Task: estimate the LAK result for Co2AlGe (P4/mmm).
Answer: magnetization M 0.35 Bohr magnetons per atom

Q: What does r2SCAN+rVV10 give for SrCaIr2Fe2Ge4 (C222)?
A: The magnetization M is 0.54 Bohr magnetons per atom.

Task: estimate the HSE06 result for FePdP (P4/nmm).
Answer: magnetization M 0.64 Bohr magnetons per atom

Task: estimate the PBEsol result for Sc4Zr3TiIn4 (C2/m).
Answer: magnetization M 0.17 Bohr magnetons per atom

Q: What does HSE12 give for anti-ThCr2Si2-type Gd2BiO2?
A: The magnetization M is 2.81 Bohr magnetons per atom.

In the lab, unstrained Ni3Co (alloy, Fm-3m) shows a saturation moment per atom of 0.9625 μB (magnetic induction).
Task: estimate the r2SCAN result for L12 Ni3Co (Pm-3m) ((001) in-plane biaxial strain of +2.4%) (remark: doubtful: the cells may be in different spin or electronic states, so their differences needn't come from the stated change).
Answer: magnetization M 1.05 Bohr magnetons per atom

Task: estimate the HSE06 result for CaCuF6 (R-3) ((0001) in-plane biaxial strain of -1.6%).
Answer: magnetization M 0.12 Bohr magnetons per atom

Q: What does OFR2 give for NaMoCl6 (R-3) (+3% uniaxial strain along [0001], other dimensions held)?
A: The magnetization M is 0.12 Bohr magnetons per atom.